Benchmark for x-Ca2SiO4

Volume
- calculated, r2SCAN: 14.18 Å³/atom
- measured: 14.02 Å³/atom (298 K, diffraction)